## rhombohedral TlAlPAs (R3m, #160)
SevenNet-l3i5 (machine-learned potential) results
volume per atom: 26.0 Å^3/atom

## Mg7Zn (P-6m2)
PET-MAD-S 1.6 (machine-learned potential) results
volume per atom: 21.3 Å^3/atom

## ZrNbMoPd (F-43m)
PBEsol results
volume per atom: 17.0 Å^3/atom

## tetragonal Pt (I4/mmm, #139)
HISS results
volume per atom: 15.1 Å^3/atom
expt.: Pt (Fm-3m): volume 15.08 Å³/atom (diffraction)

## CsTl2InCl6 (R3)
PBEsol results
volume per atom: 34.3 Å^3/atom

## rhombohedral AgInTe2 (R-3m, #166)
r²SCAN results
volume per atom: 27.2 Å^3/atom
expt.: AgInTe2 (I-42d): volume 33.02 Å³/atom (diffraction)

## orthorhombic FeAl (Imma, #74), +1% (001) biaxial strain
r²SCAN results
volume per atom: 12.9 Å^3/atom
expt.: unstrained FeAl (Pm-3m): volume 12.32 Å³/atom (diffraction)

## cubic Be3HgS4 (P-43m, #215)
r²SCAN results
volume per atom: 17.1 Å^3/atom

## rock-salt HfC (Fm-3m), +3% biaxial strain in the (111) plane
r²SCAN results
volume per atom: 13.1 Å^3/atom

## orthorhombic Sc4As3S (Cmmm, #65)
HSE06 results
volume per atom: 19.7 Å^3/atom

## monoclinic ordered Mg0.75Zn0.25O (C2/m, #12), +1.5% (100) biaxial strain
r²SCAN results
volume per atom: 9.6 Å^3/atom

## monoclinic ordered HfZrCo2Zn0.5Cd0.5 (C2, #5)
HSE06 results
volume per atom: 16.1 Å^3/atom

## Si2CSn (Fmm2)
BEEF-vdW results
volume per atom: 19.1 Å^3/atom

## 8H-SiC (P6_3mc, #186), pressure: 4 GPa
optB88-vdW results
volume per atom: 10.3 Å^3/atom
expt.: SiC (8-layer polytype, P63mc) at ambient pressure: volume 10.34 Å³/atom (diffraction)

## orthorhombic LaTaN2O (Ima2, #46)
r²SCAN results
volume per atom: 13.3 Å^3/atom

## rhombohedral Au5Sn (R32, #155)
MACE-MPA-0 (machine-learned potential) results
volume per atom: 19.0 Å^3/atom
expt.: volume 17.88 Å³/atom (diffraction)

## orthorhombic Si7C (Pmm2, #25), +1.2% [010] uniaxial strain
r²SCAN results
volume per atom: 17.4 Å^3/atom

## CsNaCl2 (P4/nmm)
r²SCAN results
volume per atom: 32.8 Å^3/atom

## orthorhombic TaSi (Pnma, #62), -1% [001] uniaxial strain
SevenNet-0 (machine-learned potential) results
volume per atom: 15.3 Å^3/atom

## tetragonal ordered YSc0.5In0.5N2 (P4/mmm, #123), -1.5% (001) biaxial strain
MACE-MPA-0 (machine-learned potential) results
volume per atom: 13.3 Å^3/atom

## rhombohedral B2PSb (R3m, #160)
LDA results
volume per atom: 14.5 Å^3/atom

## monoclinic Li2CdGeS2Se2 (C2, #5)
r²SCAN results
volume per atom: 22.8 Å^3/atom

## orthorhombic IrAl3 (Cmcm, #63)
PBEsol results
volume per atom: 14.9 Å^3/atom

## NbMoSi2 (P3m1)
HSE12s results
volume per atom: 15.2 Å^3/atom

## monoclinic ordered In0.6Ga0.4P0.8Sb0.2 (Cm, #8)
N12 results
volume per atom: 24.5 Å^3/atom

## SrIr2B2 (Fddd)
LDA results
volume per atom: 14.9 Å^3/atom
expt.: volume 15.19 Å³/atom (diffraction)

## monoclinic MgCu2SiSeTe3 (Cm, #8)
PBEsol results
volume per atom: 25.8 Å^3/atom

## rhombohedral MgAsO3 (R-3, #148)
SevenNet-0 (machine-learned potential) results
volume per atom: 11.0 Å^3/atom

## Cu2GaAlO4 (P-6m2)
PET-OMAD-S+D3(BJ) (machine-learned potential) results
volume per atom: 10.2 Å^3/atom

## monoclinic K6H4IBr (C2/m, #12)
r²SCAN results
volume per atom: 28.8 Å^3/atom

## Al5N2P3 (R3m), -2.4% uniaxial strain along [11-20]
BEEF-vdW results
volume per atom: 16.2 Å^3/atom

## stannite-type Cu2CdSiTe4, +2% (110) biaxial strain
HISS+SOC results
volume per atom: 28.7 Å^3/atom